First-principles data

Crystal	Symmetry	Case	Theory	Remark	Result	experimental value
delafossite CuInO2	-	-	MACE-MPA-0+D3(BJ) (machine-learned potential)	-	formation energy -1.27 eV atom⁻¹	-
HfTa3C4	Pm-3m	N substituting for C (next to 6 Ta), 1 in 16	PET-OMat-S (machine-learned potential)	-	ΔE_sub -0.89 eV	-
Co3Ag(100)	Pmmn, orthorhombic	6.2 Å thick	GGA-PBE	-	near-Fermi-level density of states (DOS, window half-width ≈ 0.2 eV) 0.996 states/eV per atom; spin polarization near EF -69.21 %; maximum atom-resolved spin moment 1.780 Bohr magnetons	-
Cd5S3Se2(11-20)	R3m, rhombohedral	6.4 Å thick	revPBE+D3	doubtful: it includes the strain energy of another functional's geometry	specific surface energy 0.56 J/m^2	-
hexagonal Y2O3	P-3m1, trigonal	Al replacing Y, 1 in every 18 substituted	r²SCAN	-	ΔE_sub 1.94 eV	-
SiO2	P6322	Ga substituting for Si, 1 in 12	GGA-PBE	-	a-axis lattice constant 5.153 Å; c-axis length 8.699 Å; doped-site bond distance d_avg, averaged over the 4 nearest neighbours 1.827 Å; ΔV_atom/V_atom 2.503 %	-
fcc Pd	-	-	GGA-PBE	-	compression modulus 170 GPa	bulk modulus = 193 GPa (compressibility)
NbWMo2S8	Pm, monoclinic	-	RPBE	doubtful: it includes the strain energy of another functional's geometry	formation energy -0.82 eV atom⁻¹	-
Ge9Si	R3m, rhombohedral	neutral interstitial H, 40-atom supercell, Si-rich conditions	r²SCAN	doubtful: it includes the strain energy of another functional's geometry	formation energy 1.64 eV	-
Th2Ag	-	(101) surface slab, approximately 9 Å thick	DFT-LDA	-	near-Fermi-level density of states (DOS, window half-width ≈ 0.2 eV) 1.363 states/eV per atom	-
CdZnSSe(11-20)	P3m1, trigonal	6.1 Å thick	PBE0@PBE	-	calculated min. direct gap 3.810 eV	Cd0.5Zn0.5S0.5Se0.5 (wurtzite, P63mc): band gap = 2.45 eV (film, 300 K, optical transmission)
LaBi2FeO6	R3	neutral Bi vacancy (3-fold site), 30-atom cell	WC	-	total magnetic moment per cell 10 Bohr magnetons; maximum atom-resolved spin moment 3.944 Bohr magnetons	-